Computed values

- PbCd4Se5 (lead cadmium selenide) [No. 44], uniaxial strain ε = -4.5% along [001]: TM electron band mass 0.61 m0
- Cd3Zn2Se2Te3 [Imm2]: AM05 (remark: doubtful: it includes the strain energy of another functional's geometry) E_f -0.4 eV per atom
- Ce2O2Cl5 [No. 65], -0.75% biaxial strain parallel to (010): r2SCAN E_strain 1.135 meV atom⁻¹, mean in-plane stress σ∥ (positive = tensile) -1.074 GPa
- Pt-Li compound PtLi8 [No. 139]: HSE06 computed energy band gap 0.0 eV
- HfZnCuLiS4 [No. 16], uniaxial strain ε = -2% along [010]: PBEsol computed energy band gap 1.3 eV
- HfTaO4 [P-421m]: mBEEF density of states within about 0.4 eV of the Fermi energy 0.488 states/eV per atom
- Ru2V2Ti2TaZr [No. 115]: r2SCAN magnetic moment per atom 0.0 Bohr magnetons per atom
- GaAlSe3 (gallium aluminum selenide) [No. 36], under biaxial strain of +2.4% in the (010) plane, other dimensions fixed: HSE06+D3(BJ) computed direct band gap 2.368 eV
- SnPtS4 [Imma]: SCAN computed direct band gap 1.329 eV
- NaLi5S6 (sodium lithium sulfide) [No. 155]: HSE06 computed energy band gap 1.3 eV
- Mn5SeTe4 [I-4m2], spins ferromagnetic: mBEEF magnetic moment per atom 2.5 Bohr magnetons per atom
- ordered Hf0.25Zr0.75S2 [No. 12]: PET-OMat-S+D3(BJ) (machine-learned potential) mean atomic volume 22 A^3/atom
- W3Si2 [P4/mbm], -1% biaxial strain in the (001) plane: HISS+SOC computed energy band gap 0.0 eV
- PbZrO3 [R-3]: PET-OMat-S (machine-learned potential) elastic stiffness constant C44 8.90 GPa, polycrystalline Poisson's ratio ν (Hill average) 0.269, longitudinal wave speed cL in a polycrystal 3.150 km/s, transverse wave speed cT in a polycrystalline solid 1.770 km/s, Debye temperature from elastic wave velocities 222.7 K
- Hg3Mn2Se2Te3 [No. 12]: PET-OMat-S (machine-learned potential) E_f -0.2 eV per atom
- MgZn5Se6 (magnesium zinc selenide) [No. 156], at the lattice parameters of MgZn5S6: PBEsol mean nearest-neighbour distance 2.332 Å, mean distance d_avg of the 4 nearest atoms from the Se site 2.342 Å
- Re-Fe compound ReFe [No. 51], at the lattice parameters of MnFe: mBEEF density of states within about 0.2 eV of the Fermi energy 0.688 states/eV per atom, average vF 5.127 10⁵ m/s
- ordered CdS0.8Se0.2 [No. 87], uniaxial strain ε = +2% along [001]: r2SCAN strong-absorption edge at α = 10 × 10⁴ cm⁻¹ 2.734 eV, power reflection coefficient at 589 nm 28.42 %, index of refraction at 589 nm 3.282, extinction coefficient at 589 nm 0.065, index of refraction at 193 nm 1.554, extinction coefficient at 193 nm 1.850
- AlB5N6 [No. 156], 9 GPa: GW (G₀W₀@PBE) computed direct band gap 6.229 eV
- Ni2In-type CaH2, unrelaxed symmetry: Cmcm: RPA@r²SCAN E_f -0.6 eV per atom; vs measured: CaH2 (orthorhombic, Pnma): formation enthalpy = -181.5 kJ/mol, or -0.627 eV/atom
- Ag-Pd compound Ag6Pd [No. 148]: r²SCAN+rVV10 density of states within about 0.2 eV of the Fermi energy 0.268 states/eV per atom
- urea phase IV (CH4N2O), 2 GPa: PBEsol+D3 (remark: without LO-TO splitting) highest phonon wavenumber at q = 0 (without LO–TO splitting) 3382 1/cm
- Ni5InAs (nickel indium arsenide) [No. 123]: rMS-RPBEl density of states within about 0.2 eV of the Fermi energy 0.225 states/eV per atom
- ordered CuI0.75Cl0.25 [No. 215], -1.5% biaxial strain parallel to (001): PET-OMAD-S+D3(BJ) (machine-learned potential) mean atomic volume 23 A^3/atom
- ordered Cd0.25Zn0.75O [No. 115]: r²SCAN-L computed direct band gap 0.384 eV; vs measured: Cd0.25Zn0.75O (alloy, P63mc): band gap = 2.46 eV (film, near-band-edge luminescence)
- C4Br4S3 [P-1], +1.5% biaxial strain in the (010) plane: LDA electron band mass 1.77 m0
- U-Rh-In compound U2RhIn8 [No. 123]: r2SCAN (remark: not the ground state) magnetic moment per atom 0.5 Bohr magnetons per atom
- Cu2In2Te3S [C2], +1.6% uniaxial strain along [001]: HSE06 lattice constant a 13.54 Å, unit-cell parameter b 6.041 Å, lattice parameter c 6.170 Å, crystallographic density Dx 5.684 g/cm3, mean nearest-neighbour distance 2.492 Å, shortest In nearest-neighbour distance 2.536 Å
- YbPt5 [P6/mmm]: PET-OMat-S (machine-learned potential) mean atomic volume 18 A^3/atom
- ZrIr2Pd [P4/mmm]: PBEsol mean atomic volume 15 A^3/atom
- Ta-Mn-Al compound Ta2Mn3Al [No. 123], -3.6% biaxial strain parallel to (110): PBEsol density of states within about 0.2 eV of the Fermi energy 0.815 states/eV per atom, spin polarisation near the Fermi level -64.89 %, maximum spin magnetic moment on a single atom 0.817 μ_B, E_strain 48.50 meV atom⁻¹, mean in-plane stress σ∥ (positive = tensile) -17.25 GPa
- Pb3Cd2Te5 (lead cadmium telluride) [No. 166]: r2SCAN E_f -0.5 eV per atom